First-principles data

hcp lithium metal | AM05 | N(E) within ~0.2 eV of EF: 0.490 states/eV per atom | mean carrier speed at the Fermi energy: 7.859 10⁵ m/s
monoclinic As6CoGe6Ni (#4) | GGA-PBE | V/N: 19.4 Å³/atom
tetragonal germanium(II) oxide (#129) | HSEsol | calculated bandgap: 1.42 eV
Ni3Cu3Sb2 (Pmm2) | revPBE | N(E) within ~0.2 eV of EF: 0.527 states/eV per atom
BiSbSe2Te, ultrathin sheet | MS2 (remark: doubtful) | E_vac − E_VBM: 5.22 eV
trigonal CGe2Pb2Ta (#156), pressure: 0.5 GPa | GGA-PBE | N(E) within ~0.2 eV of EF: 0.460 states/eV per atom
Li8PbO6 (R-3), -2% biaxial strain in the (11-20) plane | GGA-PBEsol | V/N: 9.0 Å³/atom [measured: unstrained Li8PbO6 (R-3): volume 9.24 Å³/atom (diffraction)]
orthorhombic As2Ga2InP (#44), -2% equibiaxial strain in (001) | PET-OMAD-S+D3(BJ) (machine-learned potential) | energy difference ΔE with respect to the unstrained lattice: 5.478 meV per atom | ⟨σ∥⟩ (tension positive): -1.971 GPa
La2TiRuO6 (P4/mmm) | GGA-PBE | E_f: -2.67 eV per atom
tetragonal AlCNTi (#123), fixed VTiCN cell | DFT-LDA | N(E) within ~0.2 eV of EF: 0.061 states/eV per atom
W2S3Se (Pmm2), +1% uniaxial strain along [001] | PBE+D3(BJ) | distance from Se to its farthest first-shell neighbor: 2.536 Å | mean strain normal to the load axis: -0.169 %
trigonal AsGaInP (#156), -0.5% equibiaxial strain in (11-20) | PBE0@PBE | calculated bandgap: 1.75 eV